With LAK, we obtain for Mg1 P4 (P2₁/c) a volume of 20.0 Å^3/atom. In the lab, Mg1 P4 (P21/c) shows a volume of 19.46 Å³/atom (diffraction).